Simulation summary

DFT-PBEsol gives cubic perovskite PbZrO3 a volume per atom of 14 Å^3/atom. As measured, PbZrO3 (Pbam) has a volume of 14.27 Å³/atom (100 K, diffraction).